Calculated properties

According to HSE06@PBE, GeO7SiY2 (Cm) (+3% [001] uniaxial strain, lateral dimensions fixed) has a calculated Eg (direct) of 6.203 eV.

At the DFT (PBE) level, ordered Mg0.5Zn0.5Te (Pmc2_1) shows a lowest zone-center optical phonon frequency (negative if imaginary) of 37.31 cm⁻¹, an average electronic part of the relative permittivity of 6.914 and an orientationally averaged refractive index in the long-wavelength limit of 2.630.

According to DFT (PBEsol), HgPb3S3Se (Pm) has a density of 6.765 g/cm3, an average nearest-neighbor distance ⟨dNN⟩ of 2.720 Å, an a-axis lattice constant of 6.038 Å, a unit-cell edge length b of 4.569 Å, a c lattice constant of 8.874 Å and an angle between the a and c axes of the conventional cell of 90.44 deg.

At the PET-OMat-S (machine-learned potential) level, WTi4C5 (tungsten titanium carbide) (R-3m) (-2.25% equibiaxial strain in (0001), other strain components zero) shows an E_strained − E_unstrained of 21.74 meV per atom and a mean biaxial stress (tension positive) of -15.91 GPa.

According to r²SCAN+rVV10, Al2PAs (Pmn21) (remark: doubtful) has an electron effective mass m* of 0.32 m0.

According to DFT (PBEsol), GeO4Ti (P2_1/c) (-4.5% [100] uniaxial strain, lateral dimensions fixed) has an average nearest-neighbor distance ⟨dNN⟩ of 1.868 Å, a shortest O–neighbor distance in the first coordination shell of 1.845 Å and a maximum distance from O to its first-shell neighbors of 1.931 Å.

At the DFT (PBE) level, BaCrSb2 (barium chromium antimonide) (I4/mmm) (under an applied pressure of 2 GPa) shows a calculated bandgap of 0.0 eV.

According to r2SCAN meta-GGA, Ga2AsBr (R3m) has a calculated Eg (direct) of 1.469 eV.

At the PET-OMAD-S (machine-learned potential) level, intermetallic Sr3Hf3Al16 (C2/m) (-1% isotropic strain within the (001) plane) shows an E_strained − E_unstrained of 1.579 meV per atom and a mean biaxial stress (tension positive) of -1.267 GPa.

At the r2SCAN meta-GGA level, WMoN2 (P-3m1) shows an electronic density of states near the Fermi level (within about 0.2 eV) of 0.428 states/eV per atom and a ⟨vF⟩ of 7.515 10⁵ m/s.

In the lab, unstrained CuNi2Sn (Fm-3m) shows a volume of 13.05 Å³/atom (diffraction). At the DFT (PBE) level, Heusler CuNi2Sn (ε_[111] = +2.4%, uniaxial) shows a cell volume per atom of 14 Å³ per atom.

According to r²SCAN+rVV10, Laves phase Bi2Cs (Fd-3m) (remark: doubtful: the k-mesh, or the interpolation on it, may be too coarse) has an electronic density of states near the Fermi level (within about 0.2 eV) of 0.707 states/eV per atom.

According to PET-OMat-S+D3(BJ) (machine-learned potential), ordered Cd0.5Hg0.5Te (P3m1) has a lowest zone-center optical phonon frequency (negative if imaginary) of 21.32 cm⁻¹.

According to SCAN, ordered CdSe0.5Te0.5 (P-4m2) has a calculated bandgap of 0.8 eV.

At the DFT (PBEsol) level, GeO6Si2 (C222) (-2.4% isotropic strain within the (001) plane) shows a maximum distance from Ge to its first-shell neighbors of 1.727 Å and a relative change in the (001) interplanar spacing of 2.906 %.

According to DFT (PBE), WHfO4 (tungsten hafnium oxide) (P2_1/c) (remark: doubtful: the average over energy may be far from the value at the Fermi level itself, and can even change the other way) has an electronic density of states near the Fermi level (within about 0.4 eV) of 0.567 states/eV per atom.